Within PBEsol, TaGe (tantalum germanide) (P6₃/mmc) is found to have a volume of 21.5 Å³ per atom. Cr₃MnP₄O₁₆ (Pm) was studied in PBE+U, where its volume equals 11.5 Å³ per atom. Pd₃Ni₃Mn₂N₂ (palladium nickel manganese nitride) (P4mm) (+1.6% uniaxial strain parallel to [001]) was studied in PBE, where its volume equals 12.6 Å³ per atom. Within PET-MAD-S 1.6 (machine-learned potential), MgCu₃S₃Se (Pm) is found to have a volume of 19.3 Å³ per atom. SnSi₅C₆ (Pm) was studied in PBEsol, where its volume equals 11.2 Å³ per atom. Within PET-OMAD-S (machine-learned potential), Sc2GeSiO7 (Cm) (+1.6% biaxial strain in the (010) plane) is found to have a volume of 12.1 Å³ per atom. Within rVV10, TiGaCl₆ (titanium gallium chloride) (R3) is found to have a volume of 23.9 Å³ per atom. Within PBE, intermetallic PtAlPb (Imma) is found to have a volume of 20.2 Å³ per atom. Within LDA, Ge₂SbGaS₅ (P3m1) is found to have a volume of 19.4 Å³ per atom. intermetallic MoAg (Cmmm) ((100) plane strained biaxially by +2%) was studied in r2SCAN, where its volume equals 16.3 Å³ per atom. Within PET-OMat-S+D3(BJ) (machine-learned potential), Cd₂HgTe₃ (cadmium mercury telluride) (P3m1) is found to have a volume of 34.9 Å³ per atom. Within PBEsol, AlGa2N3 (Imm2) is found to have a volume of 11.1 Å³ per atom. Within SevenNet-l3i5 (machine-learned potential), PtPdNi₂Si₄ (platinum palladium nickel silicide) (Pm) is found to have a volume of 13.6 Å³ per atom. Within PBE+D3(BJ), ordered K₀.₂₅Li₁.₇₅O (P4̄3m) is found to have a volume of 9.8 Å³ per atom. W2TiRuO8 (Pm) (+1% biaxial strain in the (001) plane) was studied in PBE, where its volume equals 11.2 Å³ per atom. Hf₂Pb₃C₃Sn₂ (R3m) (P = 2 GPa) was studied in LDA, where its volume equals 19.9 Å³ per atom. InGa₂As₃ (indium gallium arsenide) (I4̄m2) was studied in LDA, where its volume equals 24.0 Å³ per atom. Within PBEsol, CdMgAsCl (R3m) (P = 1 GPa) is found to have a volume of 26.9 Å³ per atom. ordered Sn₀.₂Si₀.₈C (P3m1) (P = 1.5 GPa) was studied in GFN1-xTB (tight binding), where its volume equals 11.6 Å³ per atom. TiVCl₆ (titanium vanadium chloride) (P3̄1m) (-0.8% uniaxial strain parallel to [0001]) was studied in PBE+D3(BJ), where its volume equals 23.3 Å³ per atom. Within PBEsol, InGaBAs₃ (P3m1) is found to have a volume of 21.3 Å³ per atom. GeSi7 (R3m) (-3% biaxial strain in the (0001) plane) was studied in Tersoff (force field), where its volume equals 19.5 Å³ per atom. ordered Hg₀.₅Zn₀.₅Se (P3m1) was studied in PBE, where its volume equals 27.0 Å³ per atom. When SiO2 (P3221) is measured, the volume is 13.03 Å³/atom (diffraction). Within PBE, SiO₂ (I4₁/amd) is found to have a volume of 8.9 Å³ per atom.